DFT results

compound	space group	system	method	remark	result	lab value
TlGa3Al2As6	P3m1	on the lattice of TlGa3Al2P6	PBEsol	doubtful: the gap is so narrow that the bands may be crossed or inverted	theoretical smallest direct gap 0.089 eV	-
In3Ga4P6As	R3m	-1.5% biaxial strain in the (0001) plane	DSH	-	theoretical smallest direct gap 1.729 eV	-
ZrS2	P63mc	-4.5% biaxial strain in the (0001) plane	HSE06+D3	-	theoretical smallest direct gap 2.315 eV; energy relative to the unstrained cell 52.95 meV/atom; mean in-plane stress, positive in tension -8.542 GPa	-
CdPb₂S₂Se	Cm	(001) in-plane biaxial strain of +1%	SCAN	-	theoretical smallest direct gap 1.351 eV	-
Br₂Cl₄Cs₂Hf	I4/mmm	-	GW (G₀W₀@PBE)	-	theoretical smallest direct gap 6.286 eV	-
BeSe₄Zn₃	Pm	(010) in-plane biaxial strain of +1.6%	r²SCAN0	-	theoretical smallest direct gap 3.713 eV	-
Pt₃S₂Se₄	P3m1	-	HSE06	-	theoretical smallest direct gap 1.054 eV	-
c-boron arsenide	-	uniaxially strained by +1% along [001]	DSH	-	theoretical smallest direct gap 4.101 eV	unstrained BAs (zinc blende, F-43m): smallest direct gap 4.12 eV (300 K, spectroscopic ellipsometry)